First-principles data

When Ba7Cu8IrO48Si16 (space group P1, #1) is calculated with DFT-HSE06 (remark: the magnetic order is undecided), the largest atomic moment is 0.74 μB, the magnetisation is 0.01 T and the lead of parallel spins over the best other order is -1 meV per magnetic atom.
We ran DFT-HSE06 on B2C4Ca (space group Amm2, #38) and found that its net moment is 0.00 μB per atom.
When nitrogen replacing oxygen in AlBMgO4 (space group P1, #1) is calculated with the study of a defect (r²SCAN, against HSE06's band edges), the defect's formation energy in mid-gap, under the growth that favours it is 1.96 eV.
When Cu2Pb5S8Sr2 (space group P-1, #2) is calculated with DFT-r2SCAN, the electronic permittivity by r2SCAN is 9.87.
When the (10-10) surface of Hf2AlN MAX phase (space group P63/mmc) is calculated with DFT-r2SCAN (remark: on (10−10), with the saddle 0.60 eV below the gas), the barrier to splitting gaseous H2O in r2SCAN is 0.00 eV.
We ran PBEsol, with faces that a learned potential relaxed and DFT didn't on AlMnSi (space group P4/nmm, #129) and found that its formation energy of a 5 nm particle, from slabs that a learned potential relaxed and DFT didn't is -0.260 eV per atom.
Experimentally, ScVO4 (I41/amd) has an optical gap of 3.49 eV (77 K, lowest band of the luminescence excitation spectrum). We ran DFT-HSE06 on ScVO4 (space group P-1) and found that its theoretical least direct gap is 4.02 eV.
When As6GaIn5Te6Zn6 (space group P1, #1) is calculated with r²SCAN+rVV10, the density is 5.64 g/cm³, the energy above competing phases is 36 meV/atom and the cohesive energy is 2.91 eV/atom.
When AuBa2I3 (space group P2_1/m, #11) is calculated with r²SCAN+rVV10, the energy of formation is -1.71 eV per atom.
When the CuHf2N5Sc2(0001) surface (space group R-3m, #166) is calculated with DFT-r2SCAN, the surface energy is 1.42 J/m².
We ran DFT-r2SCAN on the BaKO6ScW(111) surface (space group P4/nmm, #129) and found that its surface energy is 1.13 J/m².
When EuO6Sc4 (space group Cmcm, #63) is calculated with DFT-r2SCAN, the theoretical band gap is 0.00 eV.